Simulation summary

| Crystal | Space group | System | expt. | Method | Remark | Result |
|---|---|---|---|---|---|---|
| In7PAs6 | No. 146 | - | - | PET-OMat-S (machine-learned potential) | - | lowest optical phonon at the zone centre (negative if imaginary) 56.46 cm⁻¹ |
| Zr5CN4 | No. 166 | at 6 GPa | - | DFT-LDA | - | density of states within about 0.2 eV of the Fermi level 0.315 states/eV per atom |
| GeSiN2O | Cc | +0.5% biaxial strain in the (001) plane | - | GGA-PBEsol | - | calculated smallest direct gap 3.748 eV |
| TaTiSi2 | No. 26 | - | - | GGA-PBEsol | doubtful | density of states at the Fermi level 0.457 states/eV per atom |
| W3Mo2 | No. 69 | -2% biaxial strain in the (001) plane | - | EAM (force field) | - | energy relative to the unstrained cell 21.97 meV/atom; mean in-plane stress, positive in tension -11.55 GPa |
| KTiPCl | R3m | on the lattice of KTiPBr | - | GGA-PBEsol | - | density of states within about 0.2 eV of the Fermi level 0.516 states/eV per atom; mean Fermi velocity 0.903 10⁵ m/s; spin polarisation near the Fermi level 95.61 %; largest spin moment on one atom 0.788 μB |
| zinc monoselenide | No. 225 | - | ZnSe (F-43m): shear modulus = 28.9 GPa (polycrystal, ultrasonic pulse-echo overlap), Young's modulus = 67.2 GPa (polycrystal, 298 K, chemical vapour deposited); ZnSe (sphalerite, F-43m): Poisson's ratio = 0.28 (CVD material) | r2SCAN+D3(BJ) | - | density of states within about 0.2 eV of the Fermi level 0.180 states/eV per atom; mean Fermi velocity 4.614 10⁵ m/s; shear modulus (Hill average) 44.27 GPa; Young's modulus (Hill average) 113.2 GPa; energy relative to the wurtzite structure 291.9 meV/atom; Poisson's ratio (Hill average) 0.278 |
| WMo3N4 | C2/m | -3% uniaxial strain along [010] | - | GGA-PBEsol | - | volume 9.7 Å³ per atom |